Computed values

LaPdGe (lanthanum palladium germanide) (P63/mmc, #194), (10-12) face
functional: r2SCAN meta-GGA
E_surf: 1.0 J m⁻²

2H-PbI2
functional: rev-vdW-DF2
formation energy per atom: -0.6 eV atom⁻¹
measured: formation enthalpy -175.5 kJ/mol (standard enthalpy quoted from a thermochemical table)

C–Si center in GaN
functional: VASP (PBE+U)
defect level position above E_v: 0.3469 eV
log10 hole capture coefficient: -6.41 cm³/s
radiative electron capture rate constant: 4.08 10⁻¹³ cm³/s

Bi2ThO5 (R-3m)
functional: r2SCAN+rVV10
formation energy per atom: -2.4 eV atom⁻¹

BaHF (P-62m, #189)
functional: vdW-DF-cx
mass per unit volume: 4.84 g/cc
ΔE vs. competing phases: 7 meV/atom

Pb2TeSe (R-3m)
functional: r2SCAN+rVV10
formation energy per atom: -0.6 eV atom⁻¹

Ta2NbBi intermetallic (P4/nmm, #129), (001) face
functional: r2SCAN+rVV10
work function φ: 4.1 eV

MgTaN2 (magnesium tantalum nitride) (R-3m, #166)
functional: r2SCAN meta-GGA
formation energy per atom: -1.3 eV atom⁻¹

crystal of SnS with sodium doping of 10^20.4 per cm³, thermally annealed at 275 °C following 700 °C growth at anion share 1 under hydrogen at 10^−2.5 bar
functional: VASP (PBEsol with hybrid band edges)
remark: hydrogen from H2 or its compound with the anion, whichever gives it the lower chemical potential; in holes, at the solubility limit
log10 of the doping limit in cm⁻³: 20.55

AcMg2Pd2 (P4/nmm)
functional: r2SCAN meta-GGA
mass per unit volume: 7.12 g/cc
ΔE vs. competing phases: 75 meV/atom
atomisation energy per atom: 3.64 eV atom⁻¹
density of states at the Fermi level: 0.53 per eV per atom

LaReSi (P4/nmm), (001) surface
functional: r2SCAN meta-GGA
E_surf: 0.5 J m⁻²

SiO2 cancrinite framework at a temperature of 360 K and a pressure of 3 bar
functional: PBE-D3(BJ)
framework energy relative to the quartz phase: 10.4 kJ/mol per T

Ba–S center in Al15Ga21N36
functional: HSE06 configuration-coordinate curves (equal parabolas), with PBE+U band edges corrected to HSE06
hole capture barrier ΔE_b: 0.344 eV

SrS2 (strontium sulfide) (I4/mcm, #140)
functional: r2SCAN meta-GGA
atomic volume: 24 Å³ per atom

Cs20K6Si6O25 (R3, #146)
functional: r2SCAN meta-GGA
total magnetic moment per atom: 0.0 μ_B/atom

Cs2Pt5GaP2 (cesium platinum gallium phosphide) (P4/mmm, #123)
functional: r2SCAN+rVV10
formation energy per atom: -0.6 eV atom⁻¹